DFT results

Crystal; Space group; Case; Method; Remark; Result; expt.
C6H3Cl3; C2/c; under an applied pressure of 4 GPa; rVV10; -; electron effective mass m* 2.10 m_e; -
ruthenocene (C10H10Ru); -; shear strain of +1.5% between the [100] and [001] directions; TASK; -; electron effective mass m* 2.05 m_e; -
YAgAl; P-62m; -; BLYP; -; mean density of states in a window of roughly ±0.2 eV centred on E_F 0.654 states/eV per atom; -
IrGe; Pnma; at 3 GPa; r²SCAN; -; average volume per atom 15.4 Å³/atom; IrGe (Pnma) at ambient pressure: volume 15.37 Å³/atom (diffraction)
Rh2Ta; Cmmm; -; WC; doubtful: it includes the strain energy of another functional's geometry; formation energy -0.60 eV/atom; -
CdHg4SnTe8Zn2; Cm; -; r²SCAN; -; formation energy -0.28 eV/atom; -
PdPt5S12; C2/m; under uniaxial strain of +1.6% in the [100] direction; r²SCAN+D3(BJ); -; electron effective mass m* 0.33 m_e; -
HfNi2Zn; P4/mmm; -; HSE06; -; θ_D from elastic constants 315.9 K; -
Al5NiRhRu3; P4mm; -; PBEsol; -; lowest ω_opt(Γ) (< 0 if imaginary) 82.01 cm-1; -
AlLa2Pd4Pt2; C2/m; under uniaxial strain of +2.4% in the [001] direction; CHGNet 0.3.0 (machine-learned potential); -; "strain energy per atom 2.540 meV per atom; axial stress under uniaxial loading (tensile positive) 1.809 GPa"; -
O3VY; Pm-3m; -; PBEsol+U+SOC; -; "mean density of states in a window of roughly ±0.2 eV centred on E_F 0.523 states/eV per atom; magnitude of the largest atomic orbital magnetic moment 0.006 μ_B"; -
AlPtSr2; R3m; +2.4% equibiaxial strain in (0001); PBEsol; doubtful; strain energy per atom 8.183 meV per atom; -
Cl6Cu2Mo; R-3; -; r²SCAN+D3(BJ); -; "mean density of states in a window of roughly ±0.2 eV centred on E_F 0.491 states/eV per atom; near-E_F spin polarization 99.95 %; largest local magnetic moment (spin contribution) 2.036 μ_B"; -
CoGa5NiRu3; P4mm; under an applied pressure of 8 GPa; HSEsol; -; mean density of states in a window of roughly ±0.2 eV centred on E_F 0.292 states/eV per atom; -
As3GeInZn; Cm; -3% equibiaxial strain in (001); r²SCAN; -; "distance from indium to the furthest atom in its first coordination sphere 2.651 Å; lattice strain perpendicular to the (001) planes 2.404 %"; -
CSe2; P42/mnm; -; optB88-vdW; -; "shear modulus (VRH average) 1.96 GPa; VRH Young's modulus 5.36 GPa; elastic constant C11 6.95 GPa; elastic constant C12 5.92 GPa; elastic constant C13 6.37 GPa"; -